DFT results

Task: estimate the DFT-PBE result for V2C (Pbcn).
Answer: magnetization M 0.00 μB per atom

Task: estimate the r2SCAN+rVV10 result for Tl4ZrO4 (I-4).
Answer: magnetization M 0.00 μB per atom

Q: What does DFT (r2SCAN) give for Ca2FeO4 (Cmce) (remark: the magnetic order is undecided)?
A: The magnetization M is 0.53 μB per atom.

Task: estimate the hybrid DFT (HSE06) result for Li2HfN2 (P-3m1).
Answer: magnetization M 0.00 μB per atom

Q: What does DFT (r2SCAN) give for CsK3O(NO2)2 (Immm) (remark: the magnetic order is undecided)?
A: The magnetization M is 0.01 μB per atom.

Q: What does DFT-PBE give for Ag2GeS3 (Cmc2_1)?
A: The magnetization M is 0.00 μB per atom.

Q: What does r2SCAN+D4 give for XeF2 (I4/mmm)?
A: The magnetization M is 0.00 μB per atom.

Task: estimate the r2SCAN+U result for LiCoPO4 (Imma).
Answer: magnetization M 0.00 μB per atom
In experiments on LiCoPO4 (olivine, orthorhombic, Pnma), the saturation moment per atom is 0.5143 μB (along b, pulsed-field magnetization).

Task: estimate the DFT-PBE result for ZrBr2 (P-3m1).
Answer: magnetization M 0.00 μB per atom

Q: What does r2SCAN+rVV10 give for LaO(O3) (Pcca) (remark: the magnetic order is undecided)?
A: The magnetization M is 0.00 μB per atom.

Q: What does DFT (r2SCAN) give for kaliochalcite (KCu2H3O2(SO4)2)?
A: The magnetization M is 0.00 μB per atom.

Task: estimate the r2SCAN+rVV10 result for TiBrF3 (P4/mmm).
Answer: magnetization M 0.00 μB per atom

Q: What does DFT-PBEsol give for RbVSe2 (Fddd) (remark: the magnetic order is undecided)?
A: The magnetization M is 0.00 μB per atom.

Task: estimate the DFT (r2SCAN) result for Rb2TlPdCl5 (Cmmm).
Answer: magnetization M 0.00 μB per atom

Q: What does DFT (r2SCAN) give for NaZrS2 (R-3m)?
A: The magnetization M is 0.00 μB per atom.

Q: What does HSEsol give for Mg2ZnP2 (P2_1/c)?
A: The magnetization M is 0.00 μB per atom.